Simulation summary

| Compound | Space group | Theory | Result | measured |
|---|---|---|---|---|
| Mn4Pt15Sn | P4/mmm, No. 123 | r²SCAN | magnetisation μ_0M 0.72 T; spin polarisation at the Fermi level 22 % | - |
| Ca3V10O25 | P1, No. 1 | r²SCAN+U | magnetisation μ_0M 0.15 T | - |
| NiPt | Pmc21, No. 26 | r²SCAN | magnetisation μ_0M 0.56 T; spin polarisation at the Fermi level -55 % | Ni0.5Pt0.5 (alloy, Fm-3m): saturation moment per atom 0.22 μB (average moment per atom) |
| FePd3Au | C2/c, No. 15 | r²SCAN | magnetisation μ_0M 0.63 T; spin polarisation at the Fermi level -52 % | - |
| La2PdO5 | I4/m, No. 87 | r²SCAN | magnetisation μ_0M 0.19 T; spin polarisation at the Fermi level -99 % | - |
| Ti4MnCo | P4/mmm | r²SCAN | magnetisation μ_0M 0.49 T; spin polarisation at the Fermi level -15 % | - |
| C10H6Br2Cl2CuF2N2 | P21/c | r²SCAN+rVV10 | magnetisation μ_0M 0.035 T | - |
| RbBiCuCl6 | C2 | r²SCAN+U+rVV10 | magnetisation μ_0M 0.042 T | - |
| K6O3Cl | P21/m | r²SCAN+rVV10 | magnetisation μ_0M 0.051 T; spin polarisation at the Fermi level -100 % | - |
| Ti2NbMo2 | R-3m, No. 166 | r²SCAN | magnetisation μ_0M 0.043 T; spin polarisation at the Fermi level -2 % | - |
| CsAmS2 | R-3m, No. 166 | r²SCAN+rVV10 | magnetisation μ_0M 0.58 T; spin polarisation at the Fermi level 100 % | - |
| Ce3Ru2In3 | C2/m, No. 12 | r²SCAN | magnetisation μ_0M 0.071 T; spin polarisation at the Fermi level 16 % | - |